r2SCAN gives Hf₃Cu₄SiGe (P6̄) a ΔEf of -0.50 eV atom⁻¹.
r2SCAN gives the Ca-Ni-Ga compound CaNi₂Ga (P6₃/mmc) (on the lattice of LaNi2Ga) an electronic DOS in a window of about ±0.2 eV centered on the Fermi energy of 0.620 states/eV per atom.
r2SCAN gives the niobium germanide NbGe₂ (I4/mmm) (-0.75% biaxial strain in the (001) plane) an electronic DOS in a window of about ±0.2 eV centered on the Fermi energy of 0.286 states/eV per atom, a mean Fermi velocity ⟨vF⟩ of 7.428 10⁵ m/s, a strain-induced change in total energy of 1.951 meV per atom and an average of the two in-plane principal stresses (tension taken as positive) of -2.614 GPa.
LDA predicts that Li2HgSiS3Se (Cm) has a calculated energy gap of 1.53 eV.
SevenNet-0 (machine-learned potential) gives Sc3Au2Zn2Ge2 (Cm) a mean atomic volume of 18.2 Å3/atom.
HSE06 predicts that the lead cadmium telluride Pb₄CdTe₅ (I4/mmm) (+2% biaxial strain in the (001) plane, other dimensions held) has an average distance from each atom to its closest neighbor of 3.091 Å, a minimum first-shell distance around Cd of 2.971 Å and a longest Cd–neighbour distance in the first coordination sphere of 3.294 Å.
PBEsol gives the Ru-Co-Al compound RuCo₄Al₅ (Cmmm) (-1.6% biaxial strain in the (001) plane) a mean atomic volume of 11.5 Å3/atom.
HSE06 predicts that the yttrium aluminum telluride Y₃AlTe₆ (R3̄) (at 2 GPa) has a volume strain εV of -5.159 %.
PBEsol+DMFT predicts that the Co-Au-Cu compound CoAu₄Cu₃ (Pmmm) has a calculated energy gap of 0.00 eV.
HSE06 predicts that Ba₅TaSb₃O₁₅ (P3m1) has a calculated minimum direct band gap of 2.570 eV.
r2SCAN gives Al₂GaP₂As (I4mm) (+1% biaxial strain in the (110) plane) a lattice parameter along the a axis of 3.637 Å, a unit cell dimension c of 15.63 Å, a ρ of 4.186 g/cm³, an average distance from each atom to its closest neighbor of 2.542 Å, a minimum first-shell distance around P of 2.521 Å and a longest P–neighbour distance in the first coordination sphere of 2.598 Å.
r2SCAN predicts that the V-Al-Ga compound V₄AlGa (Cmmm) has a reflectivity at 589 nm of 51.26 %, an optical constant n at 589 nm of 3.939, an optical constant n at 193 nm of 1.798 and a 193 nm extinction coefficient of 2.314.
HSE06 gives the lead tin oxide PbSnO₃ (Pnma) (at 6 GPa) a calculated minimum direct band gap of 3.297 eV. Measurements on PbSnO3 (Fd-3m) at ambient pressure find a band gap of 2.8 eV (powder, UV-vis diffuse reflectance).
LDA predicts that AgZnInTe3 (Cm) has a ΔEf of -0.16 eV atom⁻¹.
WC gives the Lu-Co compound LuCo₅ (P6/mmm) a calculated energy gap of 0.00 eV.
MACE-MPA-0 (machine-learned potential) gives the barium lead tin oxide BaPbSn₂O₆ (P4/mmm) a lowest zone-center optical phonon frequency (negative if imaginary) of -95.11 cm⁻¹.
LDA predicts that the magnesium cadmium mercury telluride MgCdHg₂Te₄ (P4mm) has an electronic DOS in a window of about ±0.2 eV centered on the Fermi energy of 0.503 states/eV per atom.
r2SCAN predicts that the Hf-Cu-Zn compound HfCu₂Zn (P4/mmm) has a lowest zone-center optical phonon frequency (negative if imaginary) of 116.3 cm⁻¹.
PBEsol predicts that TiPd2Co (P4/mmm) has an elastic constant C12 of 164.3 GPa, an elastic constant C13 of 152.5 GPa, an elastic constant C33 of 321.3 GPa, an elastic constant C44 of 134.1 GPa, a maximum spin magnetic moment on a single atom of 0.960 μB and a MCA energy (positive for easy-axis anisotropy) of -0.013 meV per atom.
PBEsol gives Be₅STe₄ (Imm2) a ρ of 4.793 g/cm³, an average distance from each atom to its closest neighbor of 2.298 Å, a lattice parameter along the a axis of 3.869 Å, a b of 19.35 Å, a unit cell dimension c of 5.436 Å and a ⟨d⟩ from the Be site to its 4 NNs of 2.369 Å.
PBEsol gives Lu2SnO (P4/nmm) (on the lattice of La2SnO) a calculated energy gap of 0.00 eV.
r2SCAN+D3(BJ) predicts that Sb2Se2Te (R3m) (+0.75% shear strain between [11-20] and [1-100]) has a strain-induced change in total energy of 0.162 meV per atom and a shear stress of 0.239 GPa.
LDA predicts that the sodium scandium chromium selenide Na₂ScCrSe₄ (P2/m) (spins up-up-down) has a calculated energy gap of 0.68 eV.
PBEsol gives ZnCd₃SeTe₃ (Amm2) a ΔEf of -0.42 eV atom⁻¹.
SCAN predicts that In2Al5P3As4 (R3m) (at 2 GPa) has an average electron effective mass of 0.33 m_0.
PBEsol predicts that Hf₃Mo₂C₂N₃ (R3m) has a ΔEf of -1.00 eV atom⁻¹.
r2SCAN+rVV10 predicts that the magnesium tin oxide MgSn₃O₄ (I4mm) (remark: doubtful: it includes the strain energy of another functional's geometry) has a ΔEf of -1.74 eV atom⁻¹.
HISS gives hexagonal Pd₂Si (-2% biaxial strain in the (11-20) plane) a calculated energy gap of 0.00 eV. When unstrained Pd2Si (P-62m) is measured, the band gap is 0 eV (a metal, no gap).
SOGGA11 gives the Nb-Mo-Ir compound Nb₂MoIr (Fm3̄m) an elastic constant C44 of 73.93 GPa, a Poisson's ratio (Voigt–Reuss–Hill average) of 0.346, a longitudinal sound speed in the polycrystalline material of 5.266 km/s, a transverse sound velocity vt of the polycrystalline aggregate of 2.558 km/s and a θD from the mean sound velocity of 337.9 K.
r2SCAN+D3(BJ) gives beta-TeO₂ (Pbca) (-3% biaxial strain in the (001) plane) a mean atomic volume of 14.7 Å3/atom. Experiment gives unstrained TeO2 (Pbca) a volume of 15.36 Å³/atom (diffraction).
PBEsol predicts that B6N5Sb (Cm) has an electronic DOS in a window of about ±0.4 eV centered on the Fermi energy of 0.153 states/eV per atom.
TASK predicts that the strontium lutetium hafnium oxide SrLu₂HfO₆ (R3̄) has an average electron effective mass of 1.22 m_0.